Computed values

Experimentally, unstrained Se (P3121) has a volume of 26.10 Å³/atom (diffraction). When t-selenium (-2.25% uniaxial deformation along [11-20]) is calculated with r2SCAN+D3(BJ), the V/N is 26.7 Å3/atom.
Experiment gives ZrRu (Pm-3m) at ambient pressure a volume of 17.16 Å³/atom (diffraction). We ran DFT (PBEsol) on CsCl-type ZrRu (under 20 GPa pressure) and found that its V/N is 15.5 Å3/atom.
We ran DFT (PBE) on Ga4B3P7 (space group #8) (-1.5% uniaxial deformation along [001]) and found that its V/N is 16.3 Å3/atom.
When ZrTi3Si3Ge (space group Pm) is calculated with PET-OMAD-S (machine-learned potential), the V/N is 15.5 Å3/atom.